Q: What does PBE+D3 give for cubic Rb4Cl3F in Pm-3m?
A: The volume is 34.5 Å³/atom.

When ZnSe (F-43m) is measured, the volume is 22.55 Å³/atom (diffraction).
Q: What does PET-MAD-S 1.6 (machine-learned potential) give for zinc blende ZnSe in F-43m?
A: The volume is 22.7 Å³/atom.

Q: What does r2SCAN meta-GGA give for the (10-10) NiAs-type SnCu surface in P63/mmc (7.1 Å thick film)?
A: The density of states within about 0.2 eV of the Fermi level is 0.494 states/eV per atom.

Q: What does DFT-LDA give for arsenic replacing tellurium in hexagonal WHfS2Te2 in P-6m2 (1 of 8 replaced) (remark: doubtful: it includes the strain energy of another functional's geometry)?
A: The substitution energy is 0.60 eV.

Task: estimate the DFT (PBEsol) result for an atomically thin sheet of Ga6Se3TeS2.
Answer: electron affinity 3.66 eV

Task: estimate the DFT (PBE) result for the (010) orthorhombic IrNiSi2 surface in Pmc21 (6.0 Å thick film).
Answer: surface energy 2.63 J/m2

Task: estimate the DFT (PBE) result for Si substituting for Al in TlAlF4 in I4/mcm (1 in 4) (remark: doubtful).
Answer: net spin moment of the cell 0.112 μB and largest spin moment on one atom 0.008 μB

Q: What does r2SCAN+D3(BJ) give for an atomically thin sheet of monoclinic HfZrSn2S8 in Pm (number of layers: 2)?
A: The ionization energy is 6.92 eV.

Task: estimate the HSE06@PBE result for the (001) face of orthorhombic GaCl2 (gallium(II) chloride) in Pnna (4.7 Å thick film).
Answer: calculated smallest direct gap 5.201 eV

Task: estimate the DFT-LDA result for rock salt hafnium mononitride.
Answer: density of states within about 0.4 eV of the Fermi level 0.294 states/eV per atom

Q: What does rev-vdW-DF2 give for arsenic replacing sulfur (next to 3 Zn) in rhombohedral SnZnS2 in R-3m (1 of 16 replaced)?
A: The lattice constant a is 3.889 Å, the lattice constant c is 44.22 Å, the mean distance from the doped site to its 3 nearest neighbours is 2.370 Å and the change in volume per atom is -3.164 %.

Q: What does DFT (PBE) give for trigonal Ta6C2N in P312?
A: The density of states within about 0.2 eV of the Fermi level is 0.315 states/eV per atom.

Q: What does DFT (PBEsol) give for rhombohedral Nb3CP2 in R32?
A: The lattice constant a is 5.611 Å and the lattice constant c is 9.402 Å.

Q: What does HSE06 hybrid DFT give for the (001) orthorhombic ordered Si0.5Sn0.5 surface in Pmma (H-capped slab of thickness 18.1 Å)?
A: The electron affinity is 3.84 eV.

Q: What does DFT (PBE) give for an atomically thin sheet of WMoTe3S?
A: The energy of mixing from WMoS4 and WMoTe4 as such sheets is 20.54 meV/atom.

Q: What does HSE06@PBE give for neutral tin on the silicon site in orthorhombic ordered Sn0.5Si0.5O2 in Cmmm (24-atom simulation cell, +1.5% equibiaxial strain parallel to (010), a {110} plane of the underlying tetragonal lattice)?
A: The calculated widest gap near the Fermi level is 3.821 eV and the calculated gap between filled and empty levels is 3.821 eV.